DFT-PBEsol run on Nb4Mn (I4/m, #87), (001) in-plane biaxial strain of +3%, no out-of-plane cell relaxation (remark: without LO-TO splitting) finished: top optical phonon = 229 cm-1
SG4 run on PbSi7C2Ge6 (Imm2, #44) finished: energy of formation = 0.36 eV/atom
DFT-HSE06 run on Ge4MgSSe4 (R3m, #160) finished: energy of formation = -0.40 eV/atom
rev-vdW-DF2 run on Sn4Ge3Pb2Si (R3m, #160) finished: density of states within about 0.4 eV of the Fermi level = 0.202 states/eV per atom
DFT-PBEsol run on Zr2N2O (C2/m) finished: energy of formation = -2.16 eV/atom
DFT-PBEsol run on CsLi2VO4 (I-42m) finished: volume = 14.4 Å³/atom
SevenNet-l3i5 (machine-learned potential) run on Zr2Ni2Sn (Cmmm, #65), under biaxial strain of +1.5% in the (010) plane finished: energy relative to the unstrained cell = 3.471 meV/atom, mean in-plane stress, positive in tension = 2.081 GPa
PET-OMat-S+D3(BJ) (machine-learned potential) run on In3Ga4P7 (R3m, #160) finished: shear modulus (Hill average) = 37.74 GPa, Young's modulus (Hill average) = 96.44 GPa, elastic constant C11 = 127.1 GPa, elastic constant C12 = 45.55 GPa, elastic constant C13 = 39.66 GPa, elastic constant C33 = 148.2 GPa
PET-OMat-S (machine-learned potential) run on Zn4Si (I-42m, #121) (remark: without LO-TO splitting) finished: top optical phonon = 292 cm-1
DFT (LDA) run on half-Heusler YNiSb finished: volume = 20.0 Å³/atom; vs observed: volume = 20.96 Å³/atom (diffraction)
PET-OMat-S (machine-learned potential) run on zirconium orthogermanate (Pmn2_1, #31) finished: lowest optical phonon at the zone centre (negative if imaginary) = 106.8 cm⁻¹, mean lattice thermal conductivity at 300 K = 7.602 W/(m K), mean lattice thermal conductivity at 300 K with a single isotope of each element = 7.701 W/(m K)
evGW0@r²SCAN run on sanmartinite (zinc tungsten oxide), +1.2% [001] uniaxial strain finished: calculated smallest direct gap = 4.945 eV
rVV10 run on In4Te2SeS (R3m, #160) finished: bulk modulus = 28 GPa
HSE06+D3(BJ) run on MgAl2Te4 (R-3m, #166) finished: calculated band gap = 1.45 eV
vdW-DF-C09 run on WCu4 (I4/m, #87) finished: calculated band gap = 0.00 eV
DFT-PBEsol run on SrAu5 (P6/mmm, #191) finished: phonon-limited resistivity at 300 K = 11.6 μΩ cm
vdW-DF3-opt2 run on Nb4Au (I4/m, #87) finished: density of states within about 0.4 eV of the Fermi level = 1.001 states/eV per atom
PET-OMat-S (machine-learned potential) run on Nb5Cr (Cmmm) finished: energy of formation = 0.07 eV/atom
DFT-HSE06 run on ZrS (P4/nmm) finished: volume = 17.7 Å³/atom; vs observed: volume = 19.88 Å³/atom (diffraction)
DFT-HSE06 run on Nb2PtAu (I4/mmm, #139) (remark: without LO-TO splitting) finished: top optical phonon = 223 cm-1
DFT-r2SCAN run on barium silicide (P6/mmm, #191), +1% [11-20] uniaxial strain, lateral dimensions fixed finished: mean distance to the nearest neighbour = 2.756 Å, shortest distance from Si to its first shell of neighbours = 2.389 Å, longest distance from Si to its first shell of neighbours = 2.390 Å
DFT-PBEsol run on Ti2GeSi (Pmma) finished: density of states within about 0.2 eV of the Fermi level = 0.550 states/eV per atom, shear modulus (Hill average) = 44.87 GPa, Young's modulus (Hill average) = 119.3 GPa, Poisson's ratio (Hill average) = 0.330, longitudinal speed of sound in a polycrystal = 6.053 km/s, transverse speed of sound in a polycrystal = 3.051 km/s
r²SCAN+D3(BJ) run on VSe2 (R3m), at 2 GPa finished: lattice constant a = 3.305 Å, lattice constant c = 18.43 Å, density = 5.968 g/cm³, mean distance to the nearest neighbour = 2.475 Å, shortest distance from V to its first shell of neighbours = 2.473 Å, longest distance from V to its first shell of neighbours = 2.478 Å
rVV10 run on Sr2Mg3O5 (Immm, #71), +1.6% [001] uniaxial strain finished: volume = 13.4 Å³/atom
DFT-HSE06 run on cubic MgTi2O4 finished: lowest optical phonon at the zone centre (negative if imaginary) = -69.68 cm⁻¹
B1WC run on Mg3ZnO4 (P4/mmm, #123) finished: calculated smallest direct gap = 5.117 eV
TASK run on MgCdSSe (P3m1, #156), under 2 GPa pressure finished: calculated smallest direct gap = 2.856 eV
DFT-PBEsol run on Hf2V3Cu (R-3m, #166) finished: elastic constant C33 = 296.4 GPa, elastic constant C44 = 76.54 GPa, Drude plasma energy (mean over directions) = 3.697 eV, Drude plasma energy (in the basal plane) = 3.841 eV, Drude plasma energy (along c) = 3.391 eV, resistivity times mean free path, ρλ (mean over directions) = 10.39 10⁻¹⁶ Ω m²
HISS run on SiO2 (P21/c) finished: calculated smallest direct gap = 8.566 eV; vs observed: SiO2 (P42/mnm): optical gap = 8.75 eV (single crystal, 290 K, optical absorption threshold)
AM05 run on BaSrBiTaO6 (R3, #146) finished: mean electron mass = 0.62 m_e
DFT-HSE06 run on LaScRu (P4/nmm, #129) finished: energy of formation = -0.43 eV/atom
DFT-HSE06 run on HfMoZrCN2 (Cmcm), at 8 GPa finished: calculated band gap = 0.00 eV